Calculated properties

| Compound | Symmetry | System | Theory | Remark | Result | experiment |
|---|---|---|---|---|---|---|
| Si: silicon with 3 O added and 1 Si removed, structure 38f54e | - | - | r²SCAN | - | energy from the start -1.23 eV | - |
| mercury gallium sulfide | I-4 | - | HSE06+D3 | - | calculated band gap 2.78 eV | band gap = 2.84 eV |
| BaAcTl2 | Fm-3m | (211) surface | r²SCAN+rVV10 | - | work function 2.82 eV | - |
| palladium dinitrate | P21/c | - | HSE | - | calculated band gap 3.54 eV | - |
| SmRhO3 | Pnma | - | r²SCAN | - | density 8.44 g/cm³; energy above competing phases -64 meV/atom | - |
| ZnSe–ZnS alloy (42% ZnS) doped with N to 10^19.4 cm⁻³ and grown at 300 °C, anion share 0.31 and a hydrogen partial pressure of 10^0 bar | - | - | VASP (PBEsol with hybrid band edges) | hydrogen from H2 or its compound with the anion, whichever gives it the lower chemical potential | supersaturation 0.311 eV | - |
| tantalum monoboride | Cmcm | - | GGA-PBE | - | volume 11.4 Å³ per atom | volume = 11.21 Å³/atom (diffraction) |
| Cs2Cu4O3 | C2/m | - | r²SCAN+rVV10 | - | formation energy -0.85 eV per atom | - |
| PtSi53 | F-43m | - | r²SCAN | - | volume 20.1 Å³ per atom | - |
| La2Ru2Ge | Immm | - | r²SCAN | - | volume 21.7 Å³ per atom | - |
| Rh3Cu/Ir(111) at −0.3% strain, 180 °C | - | - | RPBE harmonic vibrations | - | C-O stretch of atop CO 2018 cm⁻¹ | - |
| Mo5B2As | I4/mcm | - | r²SCAN+rVV10 | - | net magnetic moment 0.00 μB per atom | - |
| rock salt hafnium mononitride | Fm-3m | compare: structure | DFT-LDA | - | calculated band gap in LDA 0.00 eV | band gap = 0 eV (a metal, no gap) |
| CsPb2Cl9 (0001) surface | P63/mmc | - | r²SCAN+rVV10 | - | semilocal ionisation energy 8.34 eV; semilocal electron affinity 6.97 eV | - |
| Y3Co2 | Pnnm | - | r²SCAN+rVV10 | - | volume 22.8 Å³ per atom | volume = 22.86 Å³/atom (diffraction) |
| RaBaO2 | Pmmn | - | HSE | - | calculated band gap 3.15 eV | - |